According to r²SCAN, Ni8Al2Si (I4/mmm, tetragonal) has a mean atomic volume of 11.3 Å³ per atom.
At the HSE level, BaSF (Cmce, orthorhombic) shows a calculated lowest direct bandgap of 3.37 eV. In the lab, BaSF (C2/m) shows a band gap of 2.7 eV (optical reflectance).
According to r²SCAN+rVV10, GeNb4Se8 (P63mc, hexagonal) has a magnetization M of 0.00 μB per atom.
At the r²SCAN level, α-calcium shows a mean atomic volume of 43.1 Å³ per atom. Measurements on it find a volume of 43.63 Å³/atom (299 K, diffraction).
At the r²SCAN+rVV10 level, CoTe2 (Pa-3) shows a magnetization M of 0.32 μB per atom.
At the r²SCAN+rVV10 level, Ba2CaCu2Si2 (R-3m, rhombohedral) (remark: the magnetic order is undecided) shows a magnetization M of 0.05 μB per atom.
According to r²SCAN, Sc3Fe5Co (01-11) (P-3m1, trigonal) has a surface energy per unit area of 2.21 J m-2.
According to a hydrogen-like model (on r²SCAN+rVV10's band mass), the point defect Cu_Ge in hexagonal Bi2Ge2Te5 (P-3m1, trigonal) (remark: a hydrogen-like estimate) has a depth ΔE of the deepest defect level from the closer of E_c and E_v of 0.00 eV and an E_A − E_V for Cu of 0.00 eV.